Ta2W3N5 (P-6m2) by PBE => density 15.40 g/cm³, mean distance to the nearest neighbour 2.206 Å, lattice constant a 2.908 Å, lattice constant c 14.48 Å, mean distance from the Ta site to its 6 nearest neighbours 2.222 Å
B1 lanthanum monotelluride by PBEsol => density 6.785 g/cm³, mean distance to the nearest neighbour 3.195 Å, lattice constant a 6.390 Å, mean distance from the Te site to its 6 nearest neighbours 3.195 Å [experiment: density 6.68 g/cm³ (cubic, theoretical density), a = 6.409 Å (diffraction)]
TaVC₂ (P6̄m2) by PBEsol => density 9.024 g/cm³, mean distance to the nearest neighbour 2.066 Å, lattice constant a 3.579 Å, lattice constant c 4.246 Å, mean distance from the V site to its 4 nearest neighbours 2.080 Å
KMgWNbO₆ (F4̄3m) by r2SCAN => density 5.862 g/cm³, mean distance to the nearest neighbour 2.126 Å, lattice constant a 7.906 Å, mean distance from the Mg site to its 12 nearest neighbours 2.795 Å
Sr₂NbRuO₆ (I4/m) by PBEsol => density 6.258 g/cm³, mean distance to the nearest neighbour 2.109 Å, lattice constant a 5.572 Å, lattice constant c 7.951 Å, mean distance from the Nb site to its 6 nearest neighbours 1.976 Å
wurtzite cadmium(II) selenide by PBEsol => density 5.671 g/cm³, mean distance to the nearest neighbour 2.629 Å, lattice constant a 4.296 Å, lattice constant c 7.012 Å, mean distance from the Cd site to its 4 nearest neighbours 2.630 Å [experiment: density 5.673 g/cm³ (cadmoselite, hexagonal, 298 K, X-ray cell volume), a = 6.05 Å]
MgLu₂O₄ (I4/mmm) by r2SCAN => density 9.053 g/cm³, mean distance to the nearest neighbour 2.003 Å, lattice constant a 3.730 Å, lattice constant c 11.56 Å, mean distance from the Lu site to its first shell of neighbours 2.114 Å
ordered ReS₀.₅Se₁.₅ (P6̄m2) by PBE+D3(BJ) => density 9.672 g/cm³, mean distance to the nearest neighbour 2.485 Å, lattice constant a 3.167 Å, lattice constant c 25.36 Å, mean distance from the Re site to its 6 nearest neighbours 2.504 Å
ZrPt₂SnS₈ (P2) by rev-vdW-DF2 => density 5.618 g/cm³, mean distance to the nearest neighbour 2.427 Å, lattice constant a 6.037 Å, lattice constant b 7.116 Å, lattice constant c 6.162 Å, β of the conventional cell 107.0 °
cobalt monosilicide (Pnma) by PBE => density 6.194 g/cm³, mean distance to the nearest neighbour 2.282 Å, lattice constant a 5.331 Å, lattice constant b 2.919 Å, lattice constant c 5.997 Å, mean distance from the Co site to its 10 nearest neighbours 2.501 Å [experiment: CoSi (B20, P213): density 6.5 g/cm³]
CdCuW₂O₈ (P2) by LDA => density 8.212 g/cm³, mean distance to the nearest neighbour 1.886 Å, lattice constant a 4.745 Å, lattice constant b 5.778 Å, lattice constant c 4.955 Å, β of the conventional cell 91.56 °
PtSTe (P6̄m2) by rev-vdW-DF2 => density 9.157 g/cm³, mean distance to the nearest neighbour 2.607 Å, lattice constant a 3.627 Å, lattice constant c 11.29 Å, mean distance from the Pt site to its 6 nearest neighbours 2.607 Å
PbAs (P6̄m2) by PBEsol => density 9.636 g/cm³, mean distance to the nearest neighbour 3.236 Å, lattice constant a 3.267 Å, lattice constant c 5.260 Å, mean distance from the As site to its 12 nearest neighbours 3.252 Å
AlB5P6 (P-6m2) by PBE+D3(BJ) => density 2.188 g/cm³, mean distance to the nearest neighbour 1.938 Å, lattice constant a 3.357 Å, lattice constant c 20.75 Å, mean distance from the P site to its 3 nearest neighbours 1.938 Å
copper antimony ditelluride (R3̄m) by PBEsol => density 7.440 g/cm³, mean distance to the nearest neighbour 2.841 Å, lattice constant a 4.103 Å, lattice constant c 20.23 Å, mean distance from the Te site to its 6 nearest neighbours 2.915 Å
Ti₂Rh₅Cu₂Al₅ (P4mm) by PBEsol => density 7.706 g/cm³, mean distance to the nearest neighbour 2.572 Å, lattice constant a 2.944 Å, lattice constant c 21.69 Å, mean distance from the Cu site to its 8 nearest neighbours 2.585 Å